Simulation summary

With HSE, we obtain for the (10-10) facet of ruthenium boride (RuB) (P6$_3$/mmc, No. 194) (7.4 Å slab) (remark: doubtful: it includes the strain energy of another functional's geometry) a surface energy of 2.42 J/m2.

Calculations on a (001)-oriented film of Ca-Co-Sn compound CaCo$_4$Sn$_6$ (thickness ≈ 9 Å, indices referred to the ordered cell, Si substituted for the outermost Sn) with HSE12s yield a work function of 4.94 eV.

Calculations on hexagonal Ni$_3$In with DFT-LDA yield a calculated band gap of 0.00 eV. Measurements on Ni3In (P63/mmc) find a band gap of 0 eV (a metal, no gap).

Calculations on a neutral vacancy on the silicon sublattice (4-fold site) in HfGeSiN$_4$ (Cm, No. 8) (calculated in a cell of 28 atoms) with r²SCAN yield a net spin moment of the cell of 3.942 μB and a largest spin moment on one atom of 0.633 μB.

With r2SCAN+rVV10, we obtain for neutral antisite platinum on the selenium sublattice in PtSeTe (P3m1, No. 156) (calculated in a cell of 27 atoms) a mean outward shift of the defect site's first shell of neighbours of -0.041 Å and a largest shift of a host atom of 0.288 Å.

Calculations on In$_6$P$_4$SbAs (C222, No. 21) with HSE yield a calculated band gap of 0.79 eV.

With r2SCAN50, we obtain for barium chromium nitride (Ba$_5$CrN$_5$) (C2/m, No. 12) a calculated gap between filled and empty levels of 2.033 eV.

Calculations on neutral antisite titanium on the antimony sublattice in titanium nickel tin antimonide (Ti$_{10}$NiSnSb$_4$) (C2, No. 5) (calculated in a cell of 32 atoms) with r²SCAN yield a mean outward shift of the defect site's first shell of neighbours of -0.077 Å and a largest shift of a host atom of 0.245 Å.

Calculations on the (010) facet of Mn-Fe-Co compound MnFe$_2$Co$_3$ (Cmmm, No. 65) (12.0 Å slab) with r²SCAN yield a net moment of 2.49 μB/atom.

Calculations on neutral antisite gold on the scandium sublattice in Sc-Pd-Au-Ag compound ScPdAuAg (I-4m2, No. 119) (vs. pure elements, 32 atoms/cell) with HSE (remark: doubtful: it includes the strain energy of another functional's geometry) yield a defect formation energy of 2.11 eV.

Calculations on a neutral gallium self-interstitial in Co-Ga compound Co$_2$Ga$_3$ (P-3m1, No. 164) (supercell of 30 atoms, under gallium-rich conditions) with r2SCAN+SOC (remark: doubtful: it includes the strain energy of another functional's geometry) yield a defect formation energy of 0.15 eV.

Calculations on a (001)-oriented film of Zr-In compound ZrIn$_2$ (~14 Å thick) with TM yield a density of states within about 0.2 eV of the Fermi level of 0.396 states/eV per atom.